r2SCAN+rVV10 predicts that Mo$_{3}$C [Pnma] has a volume per atom of 12.7 A^3/atom.
PET-OMat-S+D3(BJ) (machine-learned potential) predicts that C$_{10}$H$_{12}$Br$_{2}$CuN$_{4}$O$_{2}$ [P$\bar{1}$] (at 2 GPa) has a volume per atom of 9.4 A^3/atom. In the lab, C10H12Br2CuN4O2 (P-1) at ambient pressure shows a volume of 10.84 Å³/atom (123 K, diffraction).
GGA-PBEsol predicts that double perovskite Cs$_{2}$AgAsCl$_{6}$ has a volume per atom of 27.2 A^3/atom.
r²SCAN predicts that CsInCl$_{3}$ [R$\bar{3}$] has a volume per atom of 33.3 A^3/atom.